Calculated properties

CsICl2 (P6_3/mmc, hexagonal) by DFT (PBEsol) → E_f -1.23 eV atom⁻¹; vs measured: CsICl2 (R-3m): formation enthalpy = -511 kJ/mol, or -1.324 eV/atom (powder, reaction calorimetry with aqueous silver nitrate)
MoNiSi (Imma) by hybrid DFT (HSE06) (remark: doubtful: it includes the strain energy of another functional's geometry) → E_f -0.47 eV atom⁻¹
AlCuIrHf (F-43m, cubic) by DFT (r2SCAN) → electron-phonon interaction constant lambda 0.924, conduction-electron mean free path at 300 K 2.319 nm
GaAl3PNAs2 (Amm2, orthorhombic) by hybrid DFT (HSE06) → highest Gamma-point phonon wavenumber of the calculated cell 603.8 cm-1, mixing enthalpy with respect to Amm2 Al3GaN2As2 and Amm2 Al3GaP2As2 87.43 meV atom⁻¹
TaLaAs2 (R-3m, rhombohedral) by rev-vdW-DF2 → calculated electronic band gap 0.00 eV
SrBa4Te5 (R-3m, rhombohedral) by hybrid DFT (HSE06) → calculated electronic band gap 2.31 eV
TaGe2 (I4/mmm, tetragonal) by LDA (VWN) → DOS near EF (about ±0.2 eV) 0.282 states/eV per atom, ⟨vF⟩ 7.730 10⁵ m/s
Ce2O2Te (P-3m1) by SOGGA → E_f -2.74 eV atom⁻¹